{"compound": "V₂W₂BC₃", "space_group": "Cm, no. 8", "method": "DFT (LDA)", "computed energy band gap [eV]": 0.00}
{"compound": "BiSbSe₂Te", "space_group": "R3m, no. 160", "system": "sheet, 1-layer slab", "method": "HSE06@PBE", "computed energy band gap [eV]": 1.34, "measured": "bulk BiSbSe2Te (alloy, R-3m): band gap 0.16 eV (300 K, onset of infrared transmittance)"}
{"compound": "HfSnS₃Se(110) slab", "space_group": "Imm2, no. 44", "system": "15.6 Å thick layer", "method": "HSE12s", "computed energy band gap [eV]": 1.42}
{"compound": "Na3LiN12", "space_group": "C2/m", "method": "B3LYP", "computed energy band gap [eV]": 5.61}
{"compound": "Cs₂TcBr₄I₂(101) slab", "space_group": "I4/mmm, no. 139", "system": "12.4 Å thick layer", "method": "hybrid DFT (HSE06)", "computed energy band gap [eV]": 0.00}
{"compound": "Zr3In", "space_group": "P63/mmc", "method": "hybrid DFT (HSE06)", "computed energy band gap [eV]": 0.00}
{"compound": "Mg₃VRh₄(101̄0) slab", "space_group": "R3̄m, no. 166", "system": "6.2 Å thick layer", "method": "hybrid DFT (HSE06)", "computed energy band gap [eV]": 0.00}
{"compound": "Zr5C4N", "space_group": "Immm", "system": "(010) surface, 4.6 Å film", "method": "hybrid DFT (HSE06)", "computed energy band gap [eV]": 0.00}